Calculated properties

Formula	Symmetry	System	Functional	Remark	Result	experiment
NiSbSe	Pmn2_1	-	DFT-PBEsol	-	lowest zone-center optical phonon frequency (negative if imaginary) 88.48 1/cm; electron-phonon coupling parameter 0.372; mean free path l_e of conduction electrons at 300 K 6.819 nm	-
Al5InP3Sb3	P3m1	-	DFT-PBEsol	without LO-TO splitting	highest-frequency Γ mode without LO–TO splitting 428 1/cm	-
MoTi2Si	Ama2	-	DFT-PBEsol	-	cell volume per atom 14.7 Å3/atom	-
Ga2BP3	P3m1	-	DFT-PBEsol	-	cell volume per atom 17.1 Å3/atom	-
InYO3	Pnma	at 6 GPa	PET-MAD-S 1.6+D3(BJ) (machine-learned potential)	-	cell volume per atom 12.4 Å3/atom	InYO3 (P63cm) at ambient pressure: volume = 13.86 Å³/atom (diffraction)
CoFe3S4	I-42m	-	GAM	doubtful: it includes the strain energy of another functional's geometry	mixing energy relative to FeS and CoS in the P4/nmm structure -31.99 meV atom⁻¹	-
BSe	R3m	on the lattice of BS	vdW-DF-cx	-	computed smallest direct gap 3.798 eV	-
Hf4Zr4SiGe3	I4mm	-	DFT-r2SCAN	-	computed band gap 0.00 eV	-
AlNaAsH	P6_3mc	-	WC	-	cell volume per atom 18.7 Å3/atom	-
SnCdCa	P6_3mc	-	MACE-MPA-0 (machine-learned potential)	-	lowest zone-center optical phonon frequency (negative if imaginary) 64.36 1/cm	-
LuCdNO	Pmma	-	r2SCAN+D4	without LO-TO splitting	highest-frequency Γ mode without LO–TO splitting 536 1/cm	-
Cu4TiAgPt4	Pmmm	-4.5% biaxial strain in the (100) plane	DFT-r2SCAN	-	distance from platinum to the furthest atom in its first coordination sphere 3.030 Å; ε_⊥ (normal to the (100) plane) 7.359 %	-
Zn2HgMgTe2Se2	C2	-	DFT (LDA)	-	cell volume per atom 26.6 Å3/atom	-
WMoAl2	Pm	on the lattice of WMoNi2	DFT-r2SCAN	doubtful	mean Fermi velocity ⟨v_F⟩ 5.520 10⁵ m/s	-
ordered Sn1.25Si0.75Pb	P3m1	-	DFT-r2SCAN	-	near-Fermi-level density of states (DOS, window half-width ≈ 0.4 eV) 0.191 states/eV per atom	-
Ti5VAu2	P-4m2	-	DFT-PBEsol	-	electrical resistivity at 300 K 31.3 μΩ cm	-